DFT results

Within r2SCAN+rVV10, LaH2 (lanthanum dihydride) [P-3m1] is found to have an E_form of -0.4 eV atom⁻¹. Experimentally, LaH2 (Fm-3m) has a formation enthalpy of -208 kJ/mol (298 K). Within GGA-PBE, the Nb-segregated Σ5(310) GB in Ni is found to have an ideal work of separation of 4.24 J m-2, a segregation energy E_seg of -1.18 eV per solute, a grain boundary embrittling potency of -0.823 eV per solute and a segregation energy of the least favorably bound solute of -1.18 eV. Within GGA-PBE, the (130) surface of C49 TiSi2 [Cmcm] is found to have a WF of 4.3 eV. Experiment gives TiSi2 (Fddd) a work function of 3.95 eV. Ca3N2 (tricalcium dinitride) [P-3m1] was studied in r²SCAN, where its crystallographic density D_x equals 2.87 g/cc and its cohesive energy equals 4.03 eV atom⁻¹. Measurements on Ca3N2 (γ) find a density of 2.63 g/cm³ (X-ray). CN|Si1Ge1Si1|F at −2.1% strain with 17.8×10¹² electrons per cm² was studied in r²SCAN, where its gate voltage V_g equals -1.66 V and its capacitance-equivalent thickness (CET) equals 1.71 nm. The (11-21) surface of ThRhSn [P-62m] was studied in RPBE, where its E_ads(N) from RPBE equals -1.20 eV. Within HSE, O2ScTeY [Cmmm] is found to have a calculated band gap of 0.8 eV. Mg ZIF with Br at position 2 and F at 4 and 5 was studied in our DFT code (rVV10), where its refractive index equals 1.355, its static relative permittivity equals 2.18 and its mass per unit volume equals 1.50 g/cc. RhSnTe2 [R-3m] was studied in BEEF-vdW, where its crystallographic density D_x equals 7.53 g/cc and its total DOS at the Fermi energy equals 0.68 per eV per atom. Within r²SCAN, interstitial H in ErRh4B4 [P42/nmc] (remark: 4f moments left out) is found to have an E_bind (single H interstitial) of -0.69 eV, an effective volume of one added hydrogen atom of 3.2 Å^3 and a change in the cell's net magnetic moment due to a single hydrogen interstitial of 0.00 μB. Rh/Ru(0001) (ε = +1.5%, T = 250 °C) was studied in VASP (RPBE), where its d-band centroid equals -1.83 eV, its lowest ΔE for place exchange with the second layer equals 0.40 eV, its E_ad of CO equals -1.39 eV and its C-O bond stretching frequency of CO in the on-top position equals 2028 cm⁻¹. 10^17.6 cm⁻³ As-doped CdTe from growth at 500 °C and anion share 0.1 was studied in HSE (33% exact exchange) defect energies in mass action, where its log10 of the p-type carrier density in 1/cm³ equals 17.05, its log10 dopant solubility [cm^-3] equals 17.76 and its supersaturation in energy terms equals -0.0387 eV. Within r²SCAN, Mg3PdPt4 [Pbam] is found to have a crystallographic density D_x of 12.97 g/cc, a formation energy ΔE_cp relative to the most competing phases of 20 meV per atom, a cohesive energy of 4.72 eV atom⁻¹ and a total DOS at the Fermi energy of 0.56 per eV per atom. The (010) surface plane of Ni2Zr5 [Cmmm] (without spin polarization) was studied in r²SCAN, where its γ_surf equals 1.6 J m-2. BaCa [Pm-3m] was studied in r2SCAN+rVV10, where its E_form equals 0.0 eV atom⁻¹. Within r²SCAN, the (110) surface plane of BiTh [Pm-3m] is found to have a γ_surf of 0.7 J m-2. Within r2SCAN+rVV10, Cs3Sb2Cl9 (caesium antimony chloride) [R3m] is found to have a magnetization M of 0.0 Bohr magnetons per atom. Within r2SCAN+rVV10, Na2Si4O9 [C2] is found to have a crystallographic density D_x of 2.42 g/cc and a cohesive energy of 5.97 eV atom⁻¹. Experiment gives Na2Si4O9 (ertixiite, Pa-3) a density of 2.35 g/cm³. Within r²SCAN, ZnIn2Se4 (zinc indium selenide) [Pmm2] is found to have a V/N of 28 Å³ per atom. In the lab, ZnIn2Se4 (I-4) shows a volume of 26.60 Å³/atom (diffraction). diamond (C) containing 10^18.5 B atoms/cm³ after growth at 1500 °C was studied in VASP (PBEsol) (remark: in holes, at the solubility limit), where its log10 of the doping limit in cm⁻³ equals 19.70. LaCBr [C2/m] was studied in r2SCAN+rVV10, where its V/N equals 25 Å³ per atom. Au on Pd(100) at +2% strain, at 325 K and 0.001 ML/s was studied in GGA-PBE, where its terrace migration barrier equals 0.633 eV. Within our DFT code (PBEsol), Si: the Si(001) surface with 1 F, 1 Si and 1 H added, structure b19895 is found to have an E − E_start of 0.64 eV. NbO4Tl [P2/c] was studied in r²SCAN, where its V/N equals 13 Å³ per atom. Within r2SCAN+D4, CdCl2 (cadmium(II) chloride) [I4_1/amd] is found to have a calculated band gap of 3.7 eV. When CdCl2 (phase not stated) is measured, the band gap is 6.7 eV (35 K, approximate, onset of interband transition above exciton peak, reflectance). Within r²SCAN, YAcS2 [R-3m] is found to have a calculated band gap of 0.0 eV. Interstitial H in sulvanite Cu3NbSe4 [P-43m] was studied in the study of a defect (r2SCAN+rVV10, against HSE06's band edges), where its E_form (mid-gap Fermi level, growth conditions favoring the defect) equals 2.03 eV and its formation energy of H_i⁺ at the VBM equals 1.04 eV. Within r2SCAN+rVV10, Ba2AuO2I [I4/mmm] is found to have a calculated minimum vertical gap between the valence and conduction bands of 2.72 eV. Within r²SCAN, In3Zr [I4/mmm] is found to have an E_form of -0.3 eV atom⁻¹. Within GGA-PBEsol, PdAgGe [P-62m] is found to have a V/N of 16 Å³ per atom. Bi3BrO3S [Pmn2_1] was studied in r2SCAN+D4, where its E_form equals -1.2 eV atom⁻¹. PbSr [Cmcm] was studied in GGA-PBE, where its crystallographic density D_x equals 6.54 g/cc, its cohesive energy equals 2.83 eV atom⁻¹ and its total DOS at the Fermi energy equals 0.44 per eV per atom.